Within r2SCAN meta-GGA, orthorhombic barium palladium hafnium sulfide (BaPdHfS3) (Ama2, orthorhombic) is found to have a volume per atom of 21.9 Å³/atom. Within r2SCAN meta-GGA, monoclinic thallium copper beryllium telluride (TlCuBe2Te4) (Pc, monoclinic) is found to have a volume per atom of 26.6 Å³/atom. Within r2SCAN meta-GGA, orthorhombic potassium palladium hydride (KPdH2) (Cmcm, orthorhombic) is found to have a volume per atom of 18.0 Å³/atom. monoclinic MgGaGeN3 (Cc, monoclinic) was studied in HSE06 hybrid DFT, where its volume per atom equals 11.6 Å³/atom. orthorhombic rubidium magnesium aluminum fluoride (RbMgAlF6) (Imma, orthorhombic) was studied in r2SCAN meta-GGA, where its volume per atom equals 13.7 Å³/atom. rhombohedral ordered Rb0.5Na0.5I (R-3m, rhombohedral) was studied in r2SCAN+rVV10, where its volume per atom equals 40.1 Å³/atom. Within r2SCAN+rVV10, demicheleite-(I) (bismuth sulfoiodide) is found to have a volume per atom of 30.9 Å³/atom. Measurements on BiSI (Pnma) find a volume of 29.62 Å³/atom (diffraction). Within r2SCAN+rVV10, orthorhombic germanium difluoride (P2_12_12_1, orthorhombic) is found to have a volume per atom of 15.2 Å³/atom. As measured, GeF2 (P212121) has a volume of 16.73 Å³/atom (diffraction). Within r2SCAN meta-GGA, tetragonal SrCaH2Br2 (P4mm, tetragonal) is found to have a volume per atom of 20.7 Å³/atom. orthorhombic yttrium niobium boride (YNbB4) (Immm, orthorhombic) was studied in r2SCAN meta-GGA, where its volume per atom equals 10.4 Å³/atom. Ac2IrTl4In4 (I4/mmm) was studied in r2SCAN meta-GGA, where its volume per atom equals 27.9 Å³/atom. Within r2SCAN meta-GGA, rhombohedral vanadium rhenium oxide (VReO6) (R3, rhombohedral) is found to have a volume per atom of 12.2 Å³/atom. Within r2SCAN+rVV10, hexagonal KMoON (P6_3mc, hexagonal) is found to have a volume per atom of 12.0 Å³/atom. hexagonal Ba-Ca-Ga compound Ba2CaGa6 (P6/mmm, hexagonal) was studied in r2SCAN meta-GGA, where its volume per atom equals 26.9 Å³/atom. Within r2SCAN meta-GGA, tetragonal titanium rhenium boride (Ti2ReB2) (P4/mbm, tetragonal) is found to have a volume per atom of 11.1 Å³/atom. In the lab, it shows a volume of 11.09 Å³/atom (diffraction). Li3PH2 (P4mm) was studied in r2SCAN+rVV10, where its volume per atom equals 10.6 Å³/atom.